DFT (PBEsol) predicts that CuPdPtHf (I-4m2) has an average volume per atom of 15.1 Å3/atom. CHGNet 0.3.0 (machine-learned potential) gives NbTiPb2O6 (P4/mmm) (biaxial ε_∥ = +1%, (001) plane) an average volume per atom of 13.5 Å3/atom. EAM (force field) predicts that Ta2WNi (P4/mmm) has an average volume per atom of 15.5 Å3/atom. DFT (PBEsol) gives Cu2La6SiGeSe14 (P3) an average volume per atom of 24.7 Å3/atom. DFT (r2SCAN) predicts that SnGeSi (Cm) has an average volume per atom of 25.5 Å3/atom. TM predicts that Ir5V (P4/mmm) has an average volume per atom of 13.9 Å3/atom. DFT (PBEsol) gives BiKO2 (C2/c) (biaxial ε_∥ = +2%, (010) plane) an average volume per atom of 19.2 Å3/atom. When unstrained BiKO2 (C2/c) is measured, the volume is 18.92 Å³/atom (diffraction). DFT (r2SCAN) gives NiAs-type CoS (P63/mmc) an average volume per atom of 12.3 Å3/atom. Experiment gives it a volume of 12.66 Å³/atom (diffraction). Stillinger-Weber (force field) gives ordered HgS0.25Te0.75 (Amm2) an average volume per atom of 31.3 Å3/atom. DFT (r2SCAN) gives Mg5CdS6 (C2/m) an average volume per atom of 18.1 Å3/atom. DFT (PBEsol) predicts that Cd2MgBa3O6 (C2) has an average volume per atom of 18.2 Å3/atom. r2SCAN+D3(BJ) gives CaMg2NBi (P4/mmm) an average volume per atom of 18.9 Å3/atom. vdW-DF-cx gives ordered W0.5Mo0.5Se2 (Cm) (external pressure of 2 GPa) an average volume per atom of 19.4 Å3/atom. PET-OMat-S (machine-learned potential) predicts that CuRhTe4 (P2/m) has an average volume per atom of 25.6 Å3/atom. PBEsol+D3(BJ) predicts that InOCl (indium oxychloride) (Pmmn) has an average volume per atom of 18.7 Å3/atom. PET-MAD-S 1.6 (machine-learned potential) gives Al2GaSc2N5 (R-3m) an average volume per atom of 9.7 Å3/atom. hybrid DFT (HSE06) predicts that Al2InFe (I4/mmm) (remark: doubtful) has an average volume per atom of 16.8 Å3/atom. DFT (PBEsol) predicts that ZnSiN2 (R-3m) (at 6 GPa) has an average volume per atom of 8.4 Å3/atom. DFT (r2SCAN) predicts that Pb2Sn2Se2TeS (Cm) (-1.6% uniaxial strain along [010]) (remark: doubtful: the cells may differ in a second way, such as a distortion that only some of them made, so their differences needn't come from the stated change) has an average volume per atom of 29.1 Å3/atom. MS2 gives RbBeAs (P-6m2) an average volume per atom of 24.3 Å3/atom. r2SCAN+D3(BJ) predicts that FrAgF5 (C2/m) has an average volume per atom of 18.2 Å3/atom. r2SCAN+D3(BJ)-ATM predicts that ZnRhV (P4/nmm) has an average volume per atom of 13.3 Å3/atom. rMS-RPBEl gives TaAuCuZn (F-43m) an average volume per atom of 15.2 Å3/atom. DFT (PBEsol) gives rutile VO2 (P42/mnm) an average volume per atom of 9.6 Å3/atom. Experimentally, it has a volume of 9.77 Å³/atom (diffraction). OFR2 predicts that Ga2Ir2La (I4/mmm) has an average volume per atom of 18.4 Å3/atom. hybrid DFT (HSE06) predicts that Na2SnZrSeS3 (Pm) has an average volume per atom of 22.9 Å3/atom. N12 gives Al5N2PAs2 (R3m) (external pressure of 8 GPa) an average volume per atom of 15.1 Å3/atom. DFT (PBEsol) gives Nb5Ti (Cmmm) (external pressure of 7.5 GPa) an average volume per atom of 16.6 Å3/atom. SevenNet-l3i5+D3(BJ) (machine-learned potential) gives YBiO2I2 (P4mm) an average volume per atom of 24.3 Å3/atom. PET-OMAD-S (machine-learned potential) predicts that Al2In2N3As (Pm) has an average volume per atom of 15.2 Å3/atom. PET-OMat-S (machine-learned potential) gives Mg4CdSSe4 (I-4m2) an average volume per atom of 26.7 Å3/atom. DFT (r2SCAN) gives ScLaRb2S4 (P2/m) an average volume per atom of 27.7 Å3/atom.